titanium dioxide-II [Pbcn, no. 60]
functional: r2SCAN+U
bulk modulus K: 231 GPa
experiment: bulk modulus = 258 GPa (powder)

H6SrTh2 [P-3m1, no. 164]
functional: r2SCAN
bulk modulus K: 71 GPa

BeIn2O4 [I4/mmm, no. 139], without spin polarization
functional: r2SCAN
bulk modulus K: 200 GPa

GeIn2Po [I-42d, no. 122]
functional: r2SCAN+rVV10
bulk modulus K: 43 GPa

ZnNiFeGaO5 [P3m1]
functional: r2SCAN+U
bulk modulus K: 177 GPa

RhOF [Pnma]
functional: r2SCAN
bulk modulus K: 72 GPa

MnVF4 [Cmmm]
functional: r2SCAN+U
bulk modulus K: 99 GPa

CoFe3Rh4 [Im-3m, no. 229]
functional: r2SCAN
bulk modulus K: 215 GPa

Ba2H3LaO6Ti3 [P-3m1, no. 164]
functional: r2SCAN
bulk modulus K: 121 GPa

Ga3OTi5 [P63/mcm, no. 193]
functional: r2SCAN
bulk modulus K: 144 GPa

BeFeMo [Imma, no. 74]
functional: r2SCAN
bulk modulus K: 198 GPa

SnReCl6 [P-3]
functional: r2SCAN+rVV10
bulk modulus K: 14 GPa